Simulation summary

ScNbAl2 [P4/mmm]
functional: DFT (r2SCAN)
(ρλ)_max (worst transport axis): 10.7 ×10⁻¹⁶ Ω m²

As3P [Cmcm]
functional: DFT (r2SCAN)
L* (CIELAB colour): 80
a* coordinate in CIELAB color space: -1
b* (CIELAB color): -2
C*: 2

GaScMgS4 [Imma]
functional: hybrid DFT (HSE06)
theoretical bandgap: 1.40 eV

YLaSr2Se4 [P2/m]
functional: r²SCAN+rVV10
R(450 nm): 9 %
R(550 nm): 9 %
R(633 nm): 14 %
R(650 nm): 14 %

MgCrAu6 [P4/mmm]
functional: DFT (r2SCAN)
bulk modulus B: 132 GPa

Au2RbCs3H6 [P-3m1]
functional: r²SCAN+rVV10 shifted to the HSE06 gap
photon energy hν at the 1 per micron onset of direct absorption: 3.28 eV
theoretical absorption onset energy minus bandgap: 0.46 eV
photon energy hν at the 10 per micron onset of direct absorption: 3.44 eV
direct optical absorption coefficient α at λ = 589 nm: 0.00 per μm
photovoltaic efficiency limit of a 0.5 μm film from direct optical transitions: 2.0 %

C14H20N2O [P-1]
functional: r²SCAN+rVV10 shifted to the HSE06 gap
zero-frequency electronic refractive index: 1.66
high-frequency dielectric constant: 2.76
n(589 nm): 1.68
long-wavelength Δn: 0.081
589 nm birefringence: 0.090
Abbe number: 56

BP4S3Br3 [P2_1/m]
functional: r²SCAN+rVV10
formation energy from the elements: -0.32 eV per atom

Ta2K4O7 [C2/m]
functional: DFT (r2SCAN)
r2SCAN gap without SOC: 4.41 eV

C10H11NTe [P-1]
functional: r²SCAN+rVV10
atomic volume: 10.4 Å3/atom
experimental value: volume 11.24 Å³/atom (294 K, diffraction)

C13H10CdCl2N6 [P-1]
functional: r²SCAN+rVV10 shifted to the HSE06 gap
zero-frequency electronic refractive index: 1.83
high-frequency dielectric constant: 3.37
n(589 nm): 1.89
long-wavelength Δn: 0.409
589 nm birefringence: 0.463
Abbe number: 18

Al3Nb4Ti2C3 [C2/c]
functional: DFT (r2SCAN)
main component V_zz of the EFG tensor at Ti: 1.56 ×10²¹ V/m²
Ti quadrupolar asymmetry parameter η_Q: 0.25
abs(C_Q) for Ti: 9.33 MHz
highest Ti NQR frequency: 1.99 MHz

In2Pd8P [P4/mmm]
functional: DFT (r2SCAN)
(ρλ)_max (worst transport axis): 35.2 ×10⁻¹⁶ Ω m²

TiCaSrO4 [I4mm]
functional: DFT (r2SCAN)
m_h* (ab plane): 2.3 mₑ
hole effective mass along [001]: 0.98 mₑ

In4AuPd3Ba2 [P-4m2]
functional: DFT (r2SCAN)
density: 8.25 g/cm³

In2CuAgTe2Se2 [C2]
functional: r²SCAN+rVV10
conduction-band effective mass 16° off the bc-plane normal: 0.049 mₑ
m_e* along b: 0.054 mₑ
effective mass of electrons at an angle of 16° to the crystallographic c axis: 0.056 mₑ

NpBa2Rb3S6 [C2/m]
functional: r²SCAN+rVV10
conduction-band effective mass at 11° from the a axis: 1.5 mₑ
electron effective mass at 11° from the normal to the ab plane: 9.2 mₑ

SnPd9Y2 [P4/mmm]
functional: DFT (r2SCAN)
atomic volume: 16.8 Å3/atom

Nb3Sc11O24 [P1]
functional: DFT (r2SCAN)
r2SCAN gap without SOC: 3.47 eV

Ti2N2F [I4/mmm]
functional: DFT (r2SCAN)
L* (CIELAB colour): 48
a* coordinate in CIELAB color space: 5
b* (CIELAB color): -3
C*: 6

RuSc6Sb2 [P-62m]
functional: DFT (r2SCAN)
σ_abs/V for a small spherical nanoparticle in water at λ = 400–700 nm: 14 μm²/μm³
σ_abs/V for a small spherical nanoparticle in water at λ = 700–1350 nm: 7.0 μm²/μm³

GaLa4SbO [Cmcm]
functional: r²SCAN+rVV10
average La Bader charge: 1.27 e
average Ga Bader charge: -1.81 e
average Sb Bader charge: -1.85 e
average O Bader charge: -1.43 e

SrYMnSe4 [P21/m]
functional: r²SCAN+rVV10
first-order pressure coefficient of the electronic gap: -20.9 meV/GPa
theoretical band-gap deformation potential dE_g/d ln V: 0.99 eV
theoretical direct-gap volume deformation potential a_V: 1.03 eV
logarithmic volume derivative of the magnetic moment: 0.15
bulk modulus B: 47.2 GPa

Rh3Ge [I4/mcm]
functional: DFT (r2SCAN)
atomic volume: 13.9 Å3/atom

TiK3F6 [P-1]
functional: r²SCAN+U
effective hole mass m_h parallel to [110]: 34 mₑ

CuYEuSeS2 [Cmcm]
functional: DFT (r2SCAN)
average Eu Bader charge: 1.51 e
average Y Bader charge: 1.97 e
average Cu Bader charge: 0.33 e
average Se Bader charge: -1.20 e
average S Bader charge: -1.30 e

MnBiSe2Br [Pnma]
functional: r²SCAN+rVV10
m_h* along b: 1.4 mₑ
hole effective mass along [001]: 1.7 mₑ
a-axis hole effective mass: 2.2 mₑ

LiAuGa2Te4 [I-4]
functional: r²SCAN+rVV10 shifted to the HSE06 gap
zero-frequency electronic refractive index: 3.01
high-frequency dielectric constant: 9.08
n(589 nm): 3.73
long-wavelength Δn: 0.029
589 nm birefringence: 0.016
photon energy hν at the 1 per micron onset of direct absorption: 1.58 eV

weberite-type U2Ba2O7
functional: r²SCAN+U
magnetic moment: 0.00 μB per atom

AlZn3Pt4Sr2 [P-4m2]
functional: DFT (r2SCAN)
bulk modulus B: 102 GPa

LiYbC2N4 [Pbcn]
functional: hybrid DFT (HSE06)
theoretical direct band gap: 2.99 eV

Ag2MnSiS4 [I-42m]
functional: DFT (r2SCAN)
magnetic moment: 0.00 μB per atom